Task: estimate the PET-OMat-S (machine-learned potential) result for Al2AsP (space group Cm).
Answer: V/N 22.2 A^3/atom

Q: What does PBEsol give for spinel LiTi2S4 (remark: doubtful)?
A: The average DOS within approximately ±0.4 eV of the Fermi level is 0.482 states/eV per atom and the largest local magnetic moment (spin contribution) is 0.000 Bohr magnetons.

Task: estimate the PBEsol result for Sc3InGa2N6 (space group C2/m).
Answer: ρ_calc 6.054 g cm⁻³, average nearest-neighbor distance ⟨dNN⟩ 2.168 Å, a-axis length 5.470 Å, lattice parameter b 9.478 Å, unit-cell parameter c 5.327 Å and angle between the a and c axes of the conventional cell 110.0 deg

Q: What does LAK give for a (100)-oriented Th2S3-type Ti2O3 surface (7.9-Å-thick slab)?
A: The work function φ is 4.42 eV.
As measured, Ti2O3 (R-3c) has a work function of 3.9 eV (single crystal, (10-12) face, UHV cleaved).

Task: estimate the LDA result for a Br substitutional on S (next to 3 Cr and 1 Cu) in CuAlCr4S8 (space group I-4m2) (site fraction 1/16) (remark: doubtful: the moment doesn't fit the electron count, so bands are partly filled on this k-mesh).
Answer: computed energy of the lowest unoccupied state relative to the highest occupied state 0.000 eV

Q: What does r²SCAN give for a (001)-oriented diamond cubic Si surface (4.1 Å thick hydrogen-passivated film)?
A: The EA is 3.34 eV.

Q: What does RPBE+D3 give for Janus SnSSe (space group P3m1)?
A: The computed smallest valence-to-conduction band gap at the same k-point is 1.370 eV.

Task: estimate the rev-vdW-DF2 result for BiBr3 (space group C2/m).
Answer: V/N 35.6 A^3/atom
In the lab, it shows a volume of 36.37 Å³/atom (diffraction).

Q: What does GLLB-SC give for a 2D sheet of orthorhombic PbO (thickness 1 layer)?
A: The directional harmonic mean hole mass ⟨1/mh*⟩⁻¹ is 1.904 m₀.

Q: What does PBEsol give for the (110) surface of zinc-blende SiGe (space group F-43m) (3.9 Å film, hydrogen-capped)?
A: The film thickness t between the outermost non-hydrogen atom centers is 1.922 Å and the smallest separation between two non-hydrogen atoms is 2.385 Å.

Q: What does LDA give for NbSe2 (space group P6_3/mmc)?
A: The average DOS within approximately ±0.4 eV of the Fermi level is 0.596 states/eV per atom.

Q: What does PBE give for TiVO4 (space group Pmn21)?
A: The V/N is 11.5 A^3/atom.

Q: What does PBEsol give for a N substitutional on O (site 4 of 4) in SnSi3O8 (space group P2/m) (dopant: N, 6.25%)?
A: The total spin moment ms of the cell is 1 Bohr magnetons and the largest local magnetic moment (spin contribution) is 0.282 Bohr magnetons.

Q: What does PW91 give for Al substituting for Si (site 1 of 2) in Si3GeO8 (space group C2) (1 in 12) (remark: doubtful: it includes the strain energy of another functional's geometry)?
A: The substitution energy E_sub is 2.31 eV.

Q: What does PBEsol give for ScInSi2O7 (space group C2)?
A: The a-axis length is 6.567 Å, the lattice parameter b is 8.570 Å, the unit-cell parameter c is 4.711 Å, the ρ_calc is 4.212 g cm⁻³, the average nearest-neighbor distance ⟨dNN⟩ is 1.718 Å and the angle between the a and c axes of the conventional cell is 102.7 deg.

Q: What does optB86b-vdW give for a thin film exposing the (110) face of YAuPb (around 10 angstroms thick, outermost gold swapped out for iridium)?
A: The work function φ is 3.67 eV.